Calculated properties

* InPd₃Ag₃Sb [Imm2, No. 44]: DFT-r2SCAN mean density of states in a window of roughly ±0.2 eV centred on EF 0.353 states/eV per atom
* Sn₄Se₅ [I4/m, No. 87], strained +4.5% in shear between [100] and [001]: DFT-PBEsol mean density of states in a window of roughly ±0.2 eV centred on EF 0.496 states/eV per atom, energy relative to the unstrained structure 1.715 meV atom⁻¹, shear stress τ 0.466 GPa
* Ba2FeF6 [I4/mmm]: DFT (LDA) mean density of states in a window of roughly ±0.2 eV centred on EF 0.597 states/eV per atom, DOS spin polarization near EF -100 %, maximum atom-resolved spin moment 3.605 μ_B; vs measured: ordered moment = 3.46 μB (for Fe, 4.2 K)
* PtSr₂ [R3̄m, No. 166]: DFT-PBEsol mean density of states in a window of roughly ±0.2 eV centred on EF 0.393 states/eV per atom, average electron speed at the Fermi level 4.700 10⁵ m/s
* Ag₃Ni₄W [I4/mmm, No. 139]: optB88-vdW mean density of states in a window of roughly ±0.2 eV centred on EF 0.692 states/eV per atom
* Al₂Fe₅Cr [I4/mmm, No. 139], -2.4% [001] uniaxial strain: MS1 mean density of states in a window of roughly ±0.2 eV centred on EF 0.385 states/eV per atom, DOS spin polarization near EF 75.78 %, maximum atom-resolved spin moment 2.497 μ_B
* BiTe [F4̄3m, No. 216]: DFT (LDA) (remark: doubtful) mean density of states in a window of roughly ±0.2 eV centred on EF 0.786 states/eV per atom, average electron speed at the Fermi level 6.489 10⁵ m/s
* In₅CdPd₂ [Amm2, No. 38], pressure: 1 GPa: DFT-PBEsol mean density of states in a window of roughly ±0.2 eV centred on EF 0.312 states/eV per atom
* Au₂Ni [C2/m, No. 12], pressure: 16 GPa: DFT-PBEsol mean density of states in a window of roughly ±0.2 eV centred on EF 0.754 states/eV per atom, DOS spin polarization near EF -25.33 %, maximum atom-resolved spin moment 0.193 μ_B
* W₂Ta₅ [C2/m, No. 12], (001) biaxial strain, ε = -1%: DFT-HSE06 mean density of states in a window of roughly ±0.2 eV centred on EF 0.705 states/eV per atom, energy relative to the unstrained structure 4.325 meV atom⁻¹, average of the two in-plane principal stresses (tension taken as positive) -4.050 GPa
* CrFe2Pd [Fm-3m]: PBEsol+SOC (remark: not the ground state; doubtful) mean density of states in a window of roughly ±0.2 eV centred on EF 1.981 states/eV per atom, maximum atom-resolved spin moment 2.199 μ_B, magnitude of the largest atomic orbital magnetic moment 0.063 μ_B
* Mo₂W₃ [Fmmm, No. 69], +1.5% strain along [001], no Poisson relaxation: DFT (LDA) mean density of states in a window of roughly ±0.2 eV centred on EF 0.547 states/eV per atom, σ (uniaxial, tension positive) 7.387 GPa
* Fe2CrCSn [P4/mmm], +1% biaxial strain in the (001) plane: DFT-PBEsol mean density of states in a window of roughly ±0.2 eV centred on EF 0.830 states/eV per atom, DOS spin polarization near EF -14.58 %, maximum atom-resolved spin moment 1.319 μ_B, orbital contribution to the magnetic moment of the most magnetic element 0.021 μ_B, energy relative to the unstrained structure 1.764 meV atom⁻¹, average of the two in-plane principal stresses (tension taken as positive) 2.899 GPa
* Ir₇Ru [Fm3̄m, No. 225]: LDA (VWN) mean density of states in a window of roughly ±0.2 eV centred on EF 0.985 states/eV per atom
* L10 FePd [P4/mmm]: vdW-DF-cx mean density of states in a window of roughly ±0.2 eV centred on EF 0.647 states/eV per atom, average electron speed at the Fermi level 4.588 10⁵ m/s, DOS spin polarization near EF -58.75 %, maximum atom-resolved spin moment 2.854 μ_B, energy relative to the CsCl-type phase -137.2 meV atom⁻¹; vs measured: ordered moment = 3.01 μB (for Fe, extrapolated from room temperature to 0 K, by neutron diffraction)
* In₄Ir [Im3̄m, No. 229]: optB88-vdW (remark: doubtful) mean density of states in a window of roughly ±0.2 eV centred on EF 0.899 states/eV per atom